| formula | space group | case | functional | result | observed |
|---|---|---|---|---|---|
| WReS4 | P-6m2, no. 187 | - | PBE+D3(BJ) | formation energy per atom -0.65 eV per atom | - |
| Pt2SnLa | P4/mmm, no. 123 | - | r2SCAN | electronic DOS in a window of about ±0.2 eV centered on the Fermi energy 0.439 states/eV per atom; Voigt–Reuss–Hill shear modulus 21.74 GPa; VRH Young's modulus 61.28 GPa; elastic stiffness constant C11 150.7 GPa; elastic stiffness constant C12 103.0 GPa; elastic stiffness constant C13 90.16 GPa | - |
| ordered Sn0.25Si0.5Ge0.25O2 | P-4m2, no. 115 | - | HSE03 | calculated direct band gap 4.946 eV | - |
| silver indium ditelluride | R3m, no. 160 | - | PBEsol | electronic DOS in a window of about ±0.2 eV centered on the Fermi energy 0.183 states/eV per atom | - |
| Ir6ZrCaSi4 | P6/mmm, no. 191 | at 6 GPa | PBE | lattice constant a 5.443 Å; lattice constant c 7.368 Å; mass density 12.27 g/cm³; avg. NN distance r_NN 2.530 Å; minimum distance from Si to its nearest neighbors 2.399 Å; longest Si–X distance (X = first-shell neighbor) 2.443 Å | - |
| GdB5C | P4mm, no. 99 | on the lattice of LaB5C | PBE | N(E_F) 0.357 states/eV per atom; DOS spin polarization near E_F -47.75 %; highest spin moment of any atom 6.534 μB | - |
| InNi2Sb | Pmn21, no. 31 | -1% uniaxial strain along [100] | PET-OMat-S (machine-learned potential) | average volume per atom 17.0 Å³ per atom | - |
| Mn7InO12 | C2/m, no. 12 | - | r2SCAN | magnetic moment 1.40 μB per atom | - |
| B20 CoSi | P213 | +2% uniaxial strain along [001], other dimensions held | PBE | calculated band gap 0.00 eV | - |
| MoZrSi4 | F222, no. 22 | - | MACE-MPA-0 (machine-learned potential) | bulk modulus K 179 GPa | - |
| HfSn2GeSi2N8 | Pm, no. 6 | - | LDA | lattice constant a 8.156 Å; unit-cell edge length b 3.150 Å; lattice constant c 8.216 Å; mass density 5.845 g/cm³; avg. NN distance r_NN 1.828 Å; angle β between the conventional lattice vectors a and c 117.9 degrees | - |
| SrPBr | I4mm, no. 107 | - | MACE-MPA-0 (machine-learned potential) | frequency of the lowest Γ-point optical mode (negative values denote imaginary frequencies) 49.49 1/cm | - |
| ordered Hf0.5Ti0.5IrSi2 | Pm, no. 6 | -3% uniaxial strain along [010] | PBEsol | average volume per atom 14.4 Å³ per atom | - |
| ordered In0.125Al0.875N | Pm, no. 6 | on the lattice of GaAl7N8 | LDA | calculated band gap 3.26 eV | - |
| Eu4OI6 | P63mc, no. 186 | - | PBE+U | average volume per atom 35.8 Å³ per atom | volume = 34.07 Å³/atom (293 K, diffraction) |
| PdCo2 | P4/mmm, no. 123 | - | MACE-MPA-0 (machine-learned potential) | average volume per atom 16.2 Å³ per atom | - |